{"formula": "Sn₂GeSiO₈", "sg": "P-4m2, tetragonal", "xc": "PBEsol", "unit-cell parameter a [Å]": 5.834, "unit-cell edge length c [Å]": 8.276, "density ρ [g/cc]": 2.747, "avg. NN distance rNN [Å]": 1.709}
{"formula": "HfSnS₂Se₂", "sg": "P3m1, trigonal", "case": "-1% equibiaxial strain in (0001)", "xc": "rev-vdW-DF2", "unit-cell parameter a [Å]": 3.677, "unit-cell edge length c [Å]": 12.20, "density ρ [g/cc]": 6.036, "avg. NN distance rNN [Å]": 2.626, "minimum first-shell coordination distance d_min of Se [Å]": 2.659, "largest Se–ligand distance in the first coordination shell [Å]": 2.663}
{"formula": "WTi₃O₈", "sg": "P2/m, monoclinic", "case": "pressure: 5 GPa", "xc": "PBEsol", "unit-cell parameter a [Å]": 4.644, "b [Å]": 2.888, "unit-cell edge length c [Å]": 9.262, "density ρ [g/cc]": 6.088, "avg. NN distance rNN [Å]": 1.929, "minimum first-shell coordination distance d_min of Ti [Å]": 1.899}
{"formula": "Au4In7Sb", "sg": "Amm2", "case": "-1.5% uniaxial strain along [010]", "xc": "PBEsol", "unit-cell parameter a [Å]": 4.667, "b [Å]": 9.185, "unit-cell edge length c [Å]": 13.18, "density ρ [g/cc]": 10.07, "avg. NN distance rNN [Å]": 2.816, "minimum first-shell coordination distance d_min of Sb [Å]": 2.837}
{"formula": "LiBiMnO4", "sg": "Imma", "xc": "PBE+U", "unit-cell parameter a [Å]": 5.951, "b [Å]": 6.908, "unit-cell edge length c [Å]": 9.360}
{"formula": "ordered Ge₀.₂₅Sn₀.₃₇₅Si₀.₃₇₅", "sg": "R3m, rhombohedral", "xc": "PBEsol", "unit-cell parameter a [Å]": 4.187, "unit-cell edge length c [Å]": 40.98, "density ρ [g/cc]": 4.688, "avg. NN distance rNN [Å]": 2.514, "minimum first-shell coordination distance d_min of Sn [Å]": 2.577, "largest Sn–ligand distance in the first coordination shell [Å]": 2.655}
{"formula": "AgBiO2", "sg": "C2/m", "xc": "PBEsol", "unit-cell parameter a [Å]": 12.39, "b [Å]": 3.540, "unit-cell edge length c [Å]": 6.614, "density ρ [g/cc]": 8.068, "avg. NN distance rNN [Å]": 2.066, "interaxial angle β in the conventional cell [°]": 98.29}
{"formula": "TiPt₂NiSi₄", "sg": "Pm, monoclinic", "case": "[010] axis strained uniaxially by -2%", "xc": "PBE", "unit-cell parameter a [Å]": 5.549, "b [Å]": 3.437, "unit-cell edge length c [Å]": 6.170, "density ρ [g/cc]": 8.595, "avg. NN distance rNN [Å]": 2.427, "minimum first-shell coordination distance d_min of Pt [Å]": 2.428}
{"formula": "Mo4S7Se", "sg": "Cm", "case": "-0.8% biaxial strain in the (100) plane", "xc": "r2SCAN+D3(BJ)", "unit-cell parameter a [Å]": 25.52, "b [Å]": 3.160, "unit-cell edge length c [Å]": 5.470, "density ρ [g/cc]": 5.296, "avg. NN distance rNN [Å]": 2.404, "minimum first-shell coordination distance d_min of Se [Å]": 2.512}
{"formula": "ordered In₀.₇₅Al₀.₂₅P", "sg": "Amm2, orthorhombic", "case": "[010] axis strained uniaxially by +1%", "xc": "PBE", "unit-cell parameter a [Å]": 4.129, "b [Å]": 8.344, "unit-cell edge length c [Å]": 11.62, "density ρ [g/cc]": 4.108, "avg. NN distance rNN [Å]": 2.484, "minimum first-shell coordination distance d_min of Al [Å]": 2.420}
{"formula": "YPd₃Ge", "sg": "P4mm, tetragonal", "case": "+3% equibiaxial strain in (001)", "xc": "PBEsol", "unit-cell parameter a [Å]": 4.115, "unit-cell edge length c [Å]": 5.394, "density ρ [g/cc]": 8.743, "avg. NN distance rNN [Å]": 2.511, "minimum first-shell coordination distance d_min of Y [Å]": 3.006, "largest Y–ligand distance in the first coordination shell [Å]": 3.549}
{"formula": "paraelectric LiNbO3", "sg": "R-3c", "measured": "a = 5.138, c = 13.499 Å (diffraction); LiNbO3 (R3c): density = 4.7 g/cm³ (single crystal, Li-deficient)", "xc": "LDA", "unit-cell parameter a [Å]": 5.128, "unit-cell edge length c [Å]": 13.56, "density ρ [g/cc]": 4.769, "avg. NN distance rNN [Å]": 1.934, "minimum nearest-neighbour distance for Nb [Å]": 1.969}
{"formula": "CoNiGeSi", "sg": "Pmm2, orthorhombic", "case": "-3% equibiaxial strain in (100)", "xc": "r2SCAN", "unit-cell parameter a [Å]": 3.132, "b [Å]": 3.260, "unit-cell edge length c [Å]": 4.621, "density ρ [g/cc]": 7.686, "avg. NN distance rNN [Å]": 2.285, "minimum first-shell coordination distance d_min of Co [Å]": 2.303}
{"formula": "ScGa2AlN4", "sg": "P-42m", "xc": "PBEsol", "unit-cell parameter a [Å]": 4.579, "unit-cell edge length c [Å]": 4.516, "density ρ [g/cc]": 4.689, "avg. NN distance rNN [Å]": 1.942, "minimum first-shell coordination distance d_min of N [Å]": 1.909, "largest N–ligand distance in the first coordination shell [Å]": 2.055}
{"formula": "MnZnS2", "sg": "Cm", "case": "+0.75% biaxial strain in the (001) plane", "xc": "PBEsol", "unit-cell parameter a [Å]": 6.530, "b [Å]": 3.841, "unit-cell edge length c [Å]": 6.290, "density ρ [g/cc]": 3.883, "avg. NN distance rNN [Å]": 2.316, "minimum first-shell coordination distance d_min of Mn [Å]": 2.306}
{"formula": "ZrMoN₂", "sg": "P-6m2, hexagonal", "case": "-1.5% equibiaxial strain in (0001)", "xc": "PBEsol", "unit-cell parameter a [Å]": 2.892, "unit-cell edge length c [Å]": 5.861, "density ρ [g/cc]": 8.414, "avg. NN distance rNN [Å]": 2.176, "minimum first-shell coordination distance d_min of Mo [Å]": 2.128, "largest Mo–ligand distance in the first coordination shell [Å]": 2.128}
{"formula": "RuCoAl₂", "sg": "P4/mmm, tetragonal", "case": "pressure: 3 GPa", "xc": "PBEsol", "unit-cell parameter a [Å]": 2.897, "unit-cell edge length c [Å]": 5.775, "density ρ [g/cc]": 7.332, "avg. NN distance rNN [Å]": 2.491, "minimum first-shell coordination distance d_min of Al [Å]": 2.477, "largest Al–ligand distance in the first coordination shell [Å]": 2.991}
{"formula": "ScTlMo₂O₈", "sg": "P-3m1, trigonal", "case": "[0001] axis strained uniaxially by +2.4%", "xc": "PBEsol", "unit-cell parameter a [Å]": 5.790, "unit-cell edge length c [Å]": 7.523, "density ρ [g/cc]": 4.328, "avg. NN distance rNN [Å]": 1.890, "minimum first-shell coordination distance d_min of Mo [Å]": 1.727, "largest Mo–ligand distance in the first coordination shell [Å]": 1.782}
{"formula": "Ge₃Si₃C", "sg": "Cm, monoclinic", "xc": "PBEsol", "unit-cell parameter a [Å]": 12.33, "b [Å]": 3.681, "unit-cell edge length c [Å]": 11.17, "density ρ [g/cc]": 4.137, "avg. NN distance rNN [Å]": 2.139, "interaxial angle β in the conventional cell [°]": 95.46}
{"formula": "LaScO3", "sg": "P3m1", "measured": "LaScO3 (perovskite, Pnma): density = 5.786 g/cm³ (from unit-cell volume)", "xc": "PBE", "unit-cell parameter a [Å]": 3.711, "unit-cell edge length c [Å]": 5.944, "density ρ [g/cc]": 5.431, "avg. NN distance rNN [Å]": 2.197}
{"formula": "Dy₂Fe₃Ga₂Ge₃", "sg": "Ibam, orthorhombic", "xc": "PBE", "unit-cell parameter a [Å]": 9.747, "b [Å]": 12.22, "unit-cell edge length c [Å]": 5.518}
{"formula": "TaNb2N3", "sg": "Immm", "xc": "r2SCAN", "unit-cell parameter a [Å]": 3.111, "b [Å]": 4.400, "unit-cell edge length c [Å]": 9.431, "density ρ [g/cc]": 10.52, "avg. NN distance rNN [Å]": 2.174}
{"formula": "Tm₂MnGe₃", "sg": "C2/m, monoclinic", "xc": "PBE", "unit-cell parameter a [Å]": 17.32, "b [Å]": 4.175, "unit-cell edge length c [Å]": 6.928, "interaxial angle β in the conventional cell [°]": 106.5}
{"formula": "Fe₂Co", "sg": "Fmmm, orthorhombic", "case": "-0.75% equibiaxial strain in (010)", "xc": "PBEsol", "unit-cell parameter a [Å]": 2.768, "b [Å]": 3.989, "unit-cell edge length c [Å]": 11.78, "density ρ [g/cc]": 8.710, "avg. NN distance rNN [Å]": 2.396, "minimum first-shell coordination distance d_min of Co [Å]": 2.396}